BiFeO4 (Cmmm) was studied in PBEsol+U, where its density of states N(E) averaged over approximately E_F ± 0.4 eV equals 0.107 states/eV per atom, its spin polarisation near the Fermi level equals 18.36 % and its largest local spin magnetic moment μ_spin equals 4.389 Bohr magnetons.
Within HISS+SOC, the (11-20) surface of BaAgZn2 (R-3m) (6.7 Å film) (remark: doubtful: it includes the strain energy of another functional's geometry) is found to have a γ_surf of 0.67 J m-2.
BiInMg (F-43m) was studied in PET-OMAD-S (machine-learned potential) (remark: without LO-TO splitting), where its highest Γ-point phonon frequency equals 193 cm^-1.
Within r2SCAN, the (101) surface plane of In5Hf4Mg (P4/mmm) (slab thickness = 6.1 Å) is found to have a calculated electronic band gap of 0.00 eV.
Mo substituting for Fe in Mn3Fe2Ge3 (P63/mcm) (1 in 8) was studied in MACE-MPA-0 (machine-learned potential), where its energy of substitution equals 0.24 eV.
Within PBEsol, ZnHg2O3 (Cmc21) is found to have a bulk modulus of 106 GPa.
AgMg5CaSr (Pm) was studied in PBEsol, where its E_form equals -0.09 eV per atom.
A freestanding sheet of PdTeO3 (P21/m) (2L) was studied in rVV10, where its electron affinity χ equals 3.89 eV.
ordered Ba0.5Ca1.5WO3F4 (P1) was studied in PET-OMAD-S (machine-learned potential), where its bulk modulus equals 43 GPa.
The (100) surface plane of AlCu2BS4 (I-4) (slab thickness = 10.1 Å) was studied in r2SCAN, where its calculated direct gap E_g,dir equals 1.215 eV.
Within sX-LDA, a sheet of AuI (C2/m) (1 layer) is found to have a valence band maximum below the vacuum level of 6.07 eV.
Within PET-OMat-S (machine-learned potential), AgCs2Cl7 (I4/mmm) is found to have a min. optical phonon freq. at Γ (imag. as negative) of 19.87 cm^-1.
Substitutional germanium on the silicon site (Ge_{Si}) in Ni2HfSi2 (I4/mmm) (1 out of 18) was studied in r2SCAN, where its energy of substitution equals 0.75 eV.
Within PBEsol, Al3Fe4Si (P4/mmm) is found to have a min. optical phonon freq. at Γ (imag. as negative) of 138.8 cm^-1.
A neutral sulfur interstitial (S_{i}) in W3TaS7Te (P3m1) (supercell of 36 atoms) was studied in rVV10 (remark: doubtful: the cells may differ in a second way, such as a distortion that only some of them made, so their differences needn't come from the stated change), where its density of states N(E) averaged over approximately E_F ± 0.4 eV equals 0.232 states/eV per atom.
The (10-10) surface plane of PtScMg (P-62m) (slab thickness = 12.3 Å) was studied in PET-OMat-S (machine-learned potential), where its γ_surf equals 1.09 J m-2.
Substitutional titanium on the magnesium site (Ti_{Mg}) in post-perovskite MgGeO3 (Cmcm) (1 out of 6) was studied in HSE06 (remark: doubtful: the moment doesn't fit the electron count, so bands are partly filled on this k-mesh), where its calculated largest energy gap near the Fermi level equals 3.418 eV, its calculated E_gap (HOMO-LUMO) equals 0.000 eV, its total spin magnetic moment of the cell equals 1.75 Bohr magnetons and its largest local spin magnetic moment μ_spin equals 1.445 Bohr magnetons. Experimentally, undoped MgGeO3 (Pbca) has an optical gap of 5.68 eV (polycrystal, 295 K, diffuse reflectance).
Within HSE06, the (001) surface plane of Pd4Cr (I4/m) (slab thickness = 3.9 Å) (remark: not the ground state; doubtful: it includes the strain energy of another functional's geometry) is found to have a γ_surf of 1.45 J m-2.
The (100) surface plane of RhLaPF (P4/nmm) (slab thickness = 7.8 Å) was studied in PBEsol+DMFT, where its largest persistent d-electron local moment in the paramagnet equals 0.072 Bohr magnetons, its maximum instantaneous local moment of a d shell equals 1.204 Bohr magnetons and its quasiparticle mass renormalization equals 1.052.
The (001) surface plane of FeCa2N2 (C2/m) (slab thickness = 22.5 Å) was studied in HSE06 (remark: not the ground state; doubtful), where its valence band maximum below the vacuum level equals 2.10 eV.
Within MS0, MoW4Ta (P-3m1) is found to have a calculated electronic band gap of 0.00 eV.
A neutral zirconium interstitial (Zr_{i}) in Zr6HfSc (P-6m2) (supercell of 24 atoms) was studied in r2SCAN+SOC, where its density of states N(E) averaged over approximately E_F ± 0.4 eV equals 0.988 states/eV per atom.
The (010) surface plane of TaZrCrC3 (Imm2) (slab thickness = 4.5 Å) was studied in PBEsol, where its work function equals 3.46 eV.
A sheet of LiInI4O12 (P-1) (2 layers) was studied in r2SCAN+D3(BJ)-ATM, where its valence band maximum below the vacuum level equals 7.22 eV.
The (100) surface plane of HgCdOSe (Pca21) (slab thickness = 13.4 Å) was studied in HSE12s+SOC (remark: doubtful: this k-mesh is coarse for a metal), where its electron affinity χ equals 4.92 eV.
Within HSE06, a (11-20)-oriented slab of Bi2AuAs (thickness ≈ 10 Å, indices referred to the ordered cell, Ag substituted for the outermost Au) is found to have a work function of 4.23 eV.
Within MS-PBEl, AlCo2Ir (P4/mmm) is found to have a calculated electronic band gap of 0.00 eV.
Within LDA, ordered In0.5Ga0.5As (Amm2) is found to have a density of states N(E) averaged over approximately E_F ± 0.4 eV of 0.348 states/eV per atom.
The (10-10) surface plane of Ru5W (P-62m) (slab thickness = 4.1 Å) was studied in TM, where its work function equals 4.56 eV.
Within r2SCAN, Cu2NiRh (C2/m) is found to have a volume of 11.9 Å³ per atom.
Pt4Co3W2 (C2/m) was studied in HSEsol, where its calculated electronic band gap equals 0.00 eV.
Within PET-OMat-S (machine-learned potential), Ti2Nb5Mo (I4/mmm) is found to have a C11 of 174.2 GPa, a C12 of 166.3 GPa, a C13 of 125.5 GPa, a C33 of 188.2 GPa and a C44 of -10.94 GPa.